crystal; space group; functional; result; lab value
CaCu6Ge2; I4/mmm; r²SCAN+rVV10; "Wulff-shape surface energy Σγ_hkl A_hkl/ΣA_hkl 1.45 J m-2; surface area fraction of the dominant form on the equilibrium crystal shape 23 %; flatness of the crystal's equilibrium form 1.177; elongation of the crystal's equilibrium form 1; sphericity of the Wulff shape 0.97; nanoparticle formation energy (size 5 nm) -0.020 eV atom⁻¹"; -
La5As4Se(011); Immm, no. 71; r²SCAN+rVV10; surface energy 1.02 J m-2; -
K2P; R-3m, no. 166; r²SCAN+rVV10; total magnetic moment per atom 0.00 μB/atom; -
W7MoSe16; P-6m2; r²SCAN+rVV10; average volume per atom 20.7 A^3/atom; -
Sr3Al3N5; P-1, no. 2; r2SCAN meta-GGA; total magnetic moment per atom 0.00 μB/atom; -
PbBiS2F; P4/nmm, no. 129; HSE06 hybrid DFT; calculated energy gap 1.46 eV; -
Nb2CuSi2(100); P4/mbm, no. 127; r2SCAN meta-GGA; electron work function 4.34 eV; -
ZrCuSiP(111); P4/nmm, no. 129; r2SCAN meta-GGA; surface energy 1.63 J m-2; -
Na3Y(CO3)3; Ama2, no. 40; r²SCAN+rVV10; total magnetic moment per atom 0.00 μB/atom; -
Nowotny–Juza LiZnN; -; HSE06 hybrid DFT; calculated energy gap 1.90 eV; band gap 1.91 eV (at an unstated temperature)
Ga2AlAsSe3; Cm; HSE06 hybrid DFT; "calculated smallest direct gap 1.48 eV; calculated E_g (with SOC) 1.37 eV"; -
ordered Sr0.5Ca0.5Ag; Pmma, no. 51; r2SCAN meta-GGA; B_0 33 GPa; -
rock-salt ScSe; -; r²SCAN+rVV10; total magnetic moment per atom 0.00 μB/atom; -
ThTi2O6; C2/c, no. 15; r2SCAN meta-GGA; optical dielectric constant calculated with r2SCAN 5.24; -
ZnAl; R-3m, no. 166; r²SCAN+D4; calculated energy gap 0.00 eV; -
Sr16CuCr7Sb8O48; I4/m, no. 87; r²SCAN+U; average volume per atom 12.2 A^3/atom; -